{"compound": "CoI₂O₆", "space_group": "P2₁", "method": "HSE06", "lattice constant a [Å]": 5.521, "lattice constant b [Å]": 5.289, "lattice constant c [Å]": 9.392, "density [g/cm³]": 4.950, "mean distance to the nearest neighbour [Å]": 1.837, "β of the conventional cell [°]": 90.20, "measured": "a = 10.939, b = 5.071, c = 10.936 Å (single crystal, single-crystal X-ray diffraction, on the paper's own axes); CoI2O6 (phase not stated): density = 5 g/cm³ (292 K)"}
{"compound": "silver(I) tricyanomethanide", "space_group": "Ima2", "system": "Au_Ag, 1 in 6", "method": "r2SCAN+D3(BJ)", "lattice constant a [Å]": 7.790, "lattice constant b [Å]": 9.659, "lattice constant c [Å]": 6.424, "change in volume per atom [%]": 0.782}
{"compound": "Ag₂PbSnCl₆", "space_group": "R3", "method": "PBEsol", "lattice constant a [Å]": 7.111, "lattice constant c [Å]": 18.28}
{"compound": "Ba₃Pd₂Ge₄", "system": "(110) film, about 8 Å thick (on the ordered crystal's own axes)", "method": "PBEsol", "lattice constant a [Å]": 6.592, "lattice constant b [Å]": 9.034, "mean distance to the nearest neighbour [Å]": 2.683, "height between the outermost atoms [Å]": 6.624}
{"compound": "Pd₂AuBi₄", "space_group": "R-3m", "method": "r2SCAN", "lattice constant a [Å]": 4.594, "lattice constant c [Å]": 28.82}
{"compound": "Hf₄NbC₂N₃", "space_group": "I4mm", "method": "r2SCAN", "lattice constant a [Å]": 3.208, "lattice constant c [Å]": 22.79, "density [g/cm³]": 12.36, "mean distance to the nearest neighbour [Å]": 2.239, "shortest distance between two atoms [Å]": 2.217}
{"compound": "potassium niobium oxide", "space_group": "Amm2", "method": "r2SCAN", "lattice constant a [Å]": 3.966, "lattice constant b [Å]": 5.715, "lattice constant c [Å]": 5.742, "measured": "a = 4.007 Å (perovskite, on the paper's own axes)"}
{"compound": "LaCo₄B₄", "space_group": "P4₂/n", "method": "r2SCAN", "lattice constant a [Å]": 7.091, "lattice constant c [Å]": 3.765, "density [g/cm³]": 7.332, "mean distance to the nearest neighbour [Å]": 1.996, "shortest distance between two atoms [Å]": 1.805, "measured": "a = 7.151, c = 3.811 Å (298 K)"}
{"compound": "MgCdZn₄S₆", "space_group": "R3", "system": "Al_Cd, 1 in 4", "method": "r2SCAN", "lattice constant a [Å]": 6.757, "lattice constant c [Å]": 19.09, "mean distance from the doped site to its 4 nearest neighbours [Å]": 2.286, "change in volume per atom [%]": -0.091}
{"compound": "VPd₃Au₁₂", "space_group": "P4/mmm", "system": "Co_Pd (site 2 of 2), 1 in 6", "method": "r2SCAN", "lattice constant a [Å]": 4.045, "lattice constant c [Å]": 16.44, "mean distance from the doped site to its 12 nearest neighbours [Å]": 2.862, "change in volume per atom [%]": -0.264}
{"compound": "chromium selenide bromide", "space_group": "P3m1", "method": "rVV10", "lattice constant a [Å]": 3.655, "lattice constant c [Å]": 6.110, "density [g/cm³]": 4.953, "mean distance to the nearest neighbour [Å]": 2.554, "mean spacing of the layers [Å]": 6.109}
{"compound": "Mg₃Y₃CuSi₂", "space_group": "P-62m", "system": "Lu_Y, 1 in 9", "method": "r2SCAN", "lattice constant a [Å]": 7.172, "lattice constant c [Å]": 4.260, "mean distance from the doped site to its 15 nearest neighbours [Å]": 3.317, "change in volume per atom [%]": -0.666}
{"compound": "CaZnSn", "system": "(001) film, about 8 Å thick (on the ordered crystal's own axes)", "method": "PBEsol", "lattice constant a [Å]": 4.630, "lattice constant b [Å]": 7.507, "mean distance to the nearest neighbour [Å]": 2.846, "height between the outermost atoms [Å]": 6.906}
{"compound": "Ba₂As", "space_group": "Pnma", "system": "Si_As, 1 in 8", "method": "r2SCAN", "lattice constant a [Å]": 8.221, "lattice constant b [Å]": 5.060, "lattice constant c [Å]": 10.74, "mean distance from the doped site to its 9 nearest neighbours [Å]": 3.531, "change in volume per atom [%]": 0.687}
{"compound": "ordered Sn₀.₂₅Si₀.₂₅Ge₀.₅", "space_group": "Pm", "method": "r2SCAN", "lattice constant a [Å]": 6.767, "lattice constant b [Å]": 4.109, "lattice constant c [Å]": 7.146}
{"compound": "Sr2Cu2CoO2S2", "space_group": "I4/mmm", "system": "Ni substituting for Cu, 1 in 8", "method": "PBEsol", "lattice constant a [Å]": 3.807, "lattice constant c [Å]": 18.48, "mean distance from the doped site to its 4 nearest neighbours [Å]": 2.320, "change in volume per atom [%]": -0.407}
{"compound": "Ir₃Co₄", "space_group": "R3m", "system": "Ru_Co (site 3 of 4), 6.25% Ru", "method": "PBEsol", "lattice constant a [Å]": 2.624, "lattice constant c [Å]": 43.48, "mean distance from the doped site to its 12 nearest neighbours [Å]": 2.594, "change in volume per atom [%]": 0.638}
{"compound": "Sb4O5Br2", "space_group": "P21/c", "system": "Pb substituting for Sb (4-fold site), 6.25% Pb", "method": "r2SCAN", "lattice constant a [Å]": 6.785, "lattice constant b [Å]": 5.153, "lattice constant c [Å]": 13.61, "mean distance from the doped site to its 4 nearest neighbours [Å]": 2.471, "change in volume per atom [%]": 1.179}
{"compound": "Ti₄Co₇Ge₆", "space_group": "Im-3m", "system": "Al_Co (6-fold site), 1 in 14", "method": "r2SCAN", "lattice constant a [Å]": 7.654, "mean distance from the doped site to its 6 nearest neighbours [Å]": 2.496, "change in volume per atom [%]": 2.514}
{"compound": "indium(II) sulfide", "system": "sheet", "method": "r2SCAN", "lattice constant a [Å]": 3.880, "mean distance to the nearest neighbour [Å]": 2.527, "height between the outermost atoms [Å]": 5.141, "mean distance from S to its 3 nearest neighbours [Å]": 2.527}
{"compound": "Ti₃Ge₂", "space_group": "P4/mbm", "method": "r2SCAN", "lattice constant a [Å]": 6.770, "lattice constant c [Å]": 3.497}
{"compound": "scandium monotelluride", "space_group": "P6₃/mmc", "system": "Cu_Sc, 1 in 16", "method": "r2SCAN", "lattice constant a [Å]": 4.132, "lattice constant c [Å]": 13.76, "mean distance from the doped site to its 6 nearest neighbours [Å]": 2.886, "change in volume per atom [%]": 0.120}
{"compound": "t-zirconium oxide", "system": "Pt_Zr, 1 in 16", "method": "HSE06", "lattice constant a [Å]": 3.598, "lattice constant c [Å]": 5.263, "mean distance from the doped site to its 4 nearest neighbours [Å]": 1.996, "change in volume per atom [%]": 1.724}
{"compound": "rhombohedral lanthanum aluminum oxide", "system": "Ag_Al, 1 in 8", "method": "r2SCAN", "lattice constant a [Å]": 5.443, "lattice constant c [Å]": 13.21, "mean distance from the doped site to its 6 nearest neighbours [Å]": 2.091, "change in volume per atom [%]": 3.597}
{"compound": "KCu₂NbSe₄", "space_group": "Pm", "system": "As_Se (next to 1 Cu and 1 Nb), 1 in 16", "method": "HSE06", "lattice constant a [Å]": 5.726, "lattice constant b [Å]": 7.879, "lattice constant c [Å]": 10.03, "mean distance from the doped site to its 2 nearest neighbours [Å]": 2.421, "change in volume per atom [%]": 0.101}
{"compound": "In₇N₃P₃As", "space_group": "Cm", "system": "Zn_In (site 3 of 7), 1 in 14", "method": "r2SCAN", "lattice constant a [Å]": 12.95, "lattice constant b [Å]": 3.805, "lattice constant c [Å]": 11.82, "mean distance from the doped site to its nearest neighbour [Å]": 1.999, "change in volume per atom [%]": -2.105}
{"compound": "HfFe₄Ge₆", "space_group": "I-42m", "system": "Ta_Hf, 1 in 4", "method": "r2SCAN", "lattice constant a [Å]": 6.063, "lattice constant c [Å]": 8.656, "mean distance from the doped site to its 16 nearest neighbours [Å]": 3.007, "change in volume per atom [%]": -0.244}
{"compound": "Sr₂ScIr₄Ge₃", "space_group": "P-4m2", "method": "r2SCAN", "lattice constant a [Å]": 4.209, "lattice constant c [Å]": 10.92}
{"compound": "In₃Ga₃PSb₅", "space_group": "Pm", "system": "Si_Sb (site 3 of 5), 10% Si", "method": "r2SCAN", "lattice constant a [Å]": 7.617, "lattice constant b [Å]": 4.329, "lattice constant c [Å]": 10.79, "mean distance from the doped site to its 4 nearest neighbours [Å]": 2.554, "change in volume per atom [%]": -2.331}
{"compound": "CrCuAl₂", "space_group": "P4/mmm", "system": "Ni_Cr, 1 in 8", "method": "PBEsol", "lattice constant a [Å]": 3.996, "lattice constant c [Å]": 3.203, "mean distance from the doped site to its 12 nearest neighbours [Å]": 2.639, "change in volume per atom [%]": -0.189}
{"compound": "In3NP2", "space_group": "I-4m2", "system": "O substituting for P, 1 in 10", "method": "r2SCAN", "lattice constant a [Å]": 3.920, "lattice constant c [Å]": 16.66, "mean distance from the doped site to its 4 nearest neighbours [Å]": 2.275, "change in volume per atom [%]": -2.698}
{"compound": "K2CuNiF6", "space_group": "I4/mmm", "method": "PBEsol", "lattice constant a [Å]": 5.613, "lattice constant c [Å]": 8.066}